Simulation summary

BaSrTi2O6 (Amm2) by HSE06 -> calculated minimum vertical band gap 3.779 eV; vs experimental value: BaSrTi2O6 (alloy, Pm-3m): smallest direct gap 3.96 eV (film, optical transmittance)
InFeTiO4 (Imma, no. 74) by r2SCAN -> largest local magnetic moment (spin contribution) 3.660 μB
R8 germanium (R-3, no. 148) by Tersoff (force field) -> average volume per atom 20.9 Å³ per atom; vs experimental value: Ge (Fd-3m): volume 22.63 Å³/atom (298 K, diffraction)
ordered Sn0.25Ge0.75 (P3m1, no. 156) by vdW-DF-cx -> density of states within about 0.2 eV of the Fermi energy 0.069 states/eV per atom
ordered W0.5Mo0.5S2 (R3m, no. 160) by PBE+D3(BJ) -> average volume per atom 17.3 Å³ per atom
NiAl7 (I4/mmm, no. 139) by r2SCAN -> lowest zone-center optical phonon frequency (negative if imaginary) 91.81 1/cm
TiMoSeTe3 (P3m1, no. 156), uniaxial strain ε = -3% along [11-20] by rev-vdW-DF2 -> cell length a 3.558 angstrom, lattice constant c 13.87 angstrom, ρ_calc 6.771 g/cm3, avg. NN distance rNN 2.681 angstrom, d_min(Se–first shell) 2.564 angstrom, longest Se bond length in the first coordination shell 2.597 angstrom
LaScO3 (lanthanum scandate) (P3m1, no. 156) by rSCAN -> conduction-band effective mass 0.99 mₑ
cubic BaZrO3 (Pm-3m), started as Amm2 by LDA -> ΔE (vs. Pm-3m phase) 0.00 meV atom⁻¹, Poisson's ratio νH in the Hill approximation 0.253, longitudinal sound speed in the polycrystalline material 6.995 km s⁻¹, transverse sound velocity vt of the polycrystalline aggregate 4.025 km s⁻¹, Debye temperature ΘD from the average sound velocity 547.9 K; vs experimental value: Poisson's ratio 0.31, Debye temperature 544 K (from elastic constants, ultrasonic pulse echo)
ordered CdS0.25Se0.25Te0.5 (Pm, no. 6) by LDA -> average volume per atom 29.2 Å³ per atom
In2GaAsSb2 (P3m1, no. 156), at 4.5 GPa by PBE -> average volume per atom 29.4 Å³ per atom
Li3Ag3Sn2 (Pmm2, no. 25) by PBEsol -> lowest zone-center optical phonon frequency (negative if imaginary) 75.87 1/cm
2H-silicon carbide (P6_3mc, no. 186), initialized in the wurtzite phase by PBEsol -> ΔE (vs. C2 phase) -662.7 meV atom⁻¹
CdMgCl4 (I-4) by MACE-MPA-0 (machine-learned potential) (remark: doubtful: it relaxed to a cell whose proportions differ from the given one's by over 8%) -> K0 5 GPa
Ta2Ag (I4/mcm, no. 140) by PBE -> lowest zone-center optical phonon frequency (negative if imaginary) -36.17 1/cm
TaSi3CGe3 (Cm, no. 8) by PBEsol -> Ta-site bond distance averaged over the first neighbor shell 2.113 angstrom
rhombohedral BTO, at 3 GPa by LDA -> calculated minimum vertical band gap 2.170 eV; vs experimental value: BaTiO3 (tetragonal, P4mm) at ambient pressure: smallest direct gap 3.05 eV (single crystal, 298 K, from k^2 extrapolation, optical absorption edge)
ordered Sc0.75Al0.25N (Pm, no. 6), uniaxial strain ε = +3% along [100] by PBE -> hole effective mass mh* harmonically averaged over directions 0.478 mₑ, energy relative to the unstrained structure 3.718 meV atom⁻¹, applied uniaxial stress (σ > 0 for tension) 2.848 GPa
ScAlO3 (scandium aluminate) (R32, no. 155), biaxially strained by +2% in the (0001) plane by PET-OMAD-S+D3(BJ) (machine-learned potential) -> average volume per atom 10.1 Å³ per atom; vs experimental value: unstrained ScAlO3 (Pnma): volume 9.30 Å³/atom (293 K, diffraction)
vacancy-ordered double perovskite cesium tin(IV) chloride by HSEsol -> calculated E_gap 3.91 eV; vs experimental value: optical gap 4.89 eV (powder, diffuse reflectance)
Ba2TiSnO6 (P4mm) by PBE -> calculated E_gap 2.15 eV
HfTi2N3 (C2/c) by PBE -> ρ_calc 8.432 g/cm3, avg. NN distance rNN 2.152 angstrom, cell length a 5.335 angstrom, unit-cell edge length b 9.262 angstrom, lattice constant c 5.344 angstrom, ∠(a, c) of the conventional cell 109.4 deg
Na2MoO4 (Fd-3m), +1% uniaxial strain along [001] by LAK -> calculated E_gap 4.83 eV; vs experimental value: unstrained Na2MoO4 (Fd-3m): optical gap 4.57 eV (absorption edge from [F(R)hv]^2 plot, UV-Vis diffuse reflectance)
Co3Ni5B4 (Amm2, no. 38), biaxially strained by -3% in the (001) plane by PBE (remark: doubtful) -> net magnetization 0.20 Bohr magnetons per atom
ordered Ba0.5Ca0.5ZrO3 (P4/mmm, no. 123), using the BaSrZr2O6 cell parameters by HSE06@PBE -> calculated minimum vertical band gap 5.470 eV
VReS4, two-dimensional crystal, -1% in-plane biaxial strain by HSE06 -> calculated E_gap 1.86 eV
ordered Zr0.5Ti0.5SSe, two-dimensional crystal, εxx = +2%, other strain components zero, x ∥ shortest lattice vector by GFN1-xTB (tight binding) -> energy relative to the unstrained structure 2.282 meV atom⁻¹, in-plane uniaxial stress (+ tensile, − compressive) 0.926 N/m
ordered Cd0.5Zn0.5S (P-4m2, no. 115), uniaxial strain ε = -4.5% along [100] by r2SCAN (remark: without LO-TO splitting) -> maximum zone-center phonon frequency (no LO-TO splitting) 321 1/cm
ordered Hf0.5Ti0.5Se2 (P2_1/m, no. 11), P21/m-ordered, unlike-pair fraction 50% by PBE -> average volume per atom 22.2 Å³ per atom
CsCl-type ruthenium aluminide, uniaxial strain ε = -3% along [001] by PBEsol -> calculated E_gap 0.00 eV; vs experimental value: unstrained RuAl (Pm-3m): band gap 0 eV (metallic, no gap)
ordered Mg0.5Cd0.25Zn0.25Se (Pm, no. 6) by PBE0@PBE -> calculated minimum vertical band gap 3.124 eV
ordered Zr0.5Ti0.5O2 (Pmn2_1, no. 31) by rigid-ion Morse (force field) -> average volume per atom 19.3 Å³ per atom